HISS predicts that a (001) film of Sc2ZrN3 (about 10 Å thick ({110} on the underlying cubic axes)) has a calculated band gap of 0.0 eV.
r2SCAN+D3(BJ) predicts that PdNiPt2S8 (P-1, #2) has a calculated band gap of 0.0 eV.
r2SCAN meta-GGA gives Sn2VO6 (C2/m, #12) a calculated band gap of 0.8 eV.
HSE06 hybrid DFT gives Nb2ScB4(010) (Immm, #71) (6.7 Å thick film) a calculated band gap of 0.0 eV.
HSE06 hybrid DFT predicts that Ru2IrO6 (P-3m1) has a calculated band gap of 0.0 eV.
HSE12+SOC predicts that Ta2Ca2O7 (C2/m, #12) has a calculated band gap of 6.8 eV.
r2SCAN meta-GGA predicts that ZnBeS2(110) (Pmn21, #31) (9.7 Å thick film) has a calculated band gap of 2.5 eV.
DFT (PBEsol) predicts that CuNi3Co6 (Amm2, #38) has a calculated band gap of 0.0 eV.
DFT (PBEsol) predicts that the (10-11) surface of MgBe2N2 (P-3m1) (9.1 Å film) has a calculated band gap of 2.8 eV.
DFT (PBEsol) gives the (10-11) surface of hcp Ru (P63/mmc) (8.2 Å film) a calculated band gap of 0.0 eV. Measurements on bulk Ru (P63/mmc) find a band gap of 0 eV (a metal, no gap).
DFT-LDA predicts that NiSe(001) (P42/mnm, #136) (10.7 Å thick film) has a calculated band gap of 0.0 eV.
r2SCAN meta-GGA gives Rh2Ca2Sb(100) (C2/c, #15) (14.4 Å thick film) a calculated band gap of 0.0 eV.
HSE06 hybrid DFT gives Ir2Rh3Pt2 (C2/m) a calculated band gap of 0.0 eV.
HSE06 hybrid DFT gives W4Ti (I4/m, #87) a calculated band gap of 0.0 eV.
BEEF-vdW predicts that FeZr2Si2 (P4/mbm, #127) has a calculated band gap of 0.0 eV.
HISS predicts that the (10-10) surface of Mg3Y3IrPt2 (P-62m) (6.3 Å film) has a calculated band gap of 0.0 eV.
HSE06 hybrid DFT predicts that Ga2PdSc3 (P4/mmm, #123) has a calculated band gap of 0.0 eV.
HSE06 hybrid DFT gives CuMgAs(11-20) (P3m1, #156) (8.2 Å thick film) a calculated band gap of 0.6 eV.
HSE06 hybrid DFT predicts that a (100) thin film of Pd2V (~12 Å thick, outermost Pd replaced by Cu) has a calculated band gap of 0.0 eV.
HSE06 hybrid DFT predicts that Zn2Be2MgS5(11-20) (R3m, #160) (3.7 Å thick film) has a calculated band gap of 4.4 eV.
HSE06@PBE predicts that AlInSb2 (R3m, #160) has a calculated band gap of 1.0 eV.
optB86b-vdW predicts that FeHfGe(001) (I4/mmm, #139) (6.6 Å thick film) has a calculated band gap of 0.0 eV.
HSE06 hybrid DFT predicts that Na2Cu2ZrS4 (C2/m) has a calculated band gap of 0.9 eV.
HSE06 hybrid DFT predicts that MgSc4Zr (P4/mmm) has a calculated band gap of 0.0 eV.
HSE06 hybrid DFT predicts that InGaAl8As8Sb2 (C2) has a calculated band gap of 1.5 eV.
HSE12 predicts that K2CsCl3(010) (Immm, #71) (6.6 Å thick film) has a calculated band gap of 6.3 eV.
HSE06 hybrid DFT gives InRh2Zr2(100) (P4/mbm, #127) (7.5 Å thick film) a calculated band gap of 0.0 eV.
HSE06+D3(BJ) gives Nb4SeS (Imma, #74) a calculated band gap of 0.0 eV.
DFT-LDA predicts that ZnSe2 (Fm-3m, #225) has a calculated band gap of 0.0 eV.
r2SCAN meta-GGA predicts that In2IrO6 (Pnnm, #58) has a calculated band gap of 0.0 eV.
r2SCAN+D3(BJ)-ATM predicts that Sc2O2ClBr (Pmm2, #25) has a calculated band gap of 3.8 eV.
r2SCAN+SOC predicts that Y3La2(0001) (R-3m, #166) (14.5 Å thick film) has a calculated band gap of 0.0 eV.